C6H9N15O4 (P-1): calculated and measured properties

Volume
- calculated, r2SCAN+rVV10: 9.18 Å³/atom
- measured: 9.53 Å³/atom (102 K, diffraction)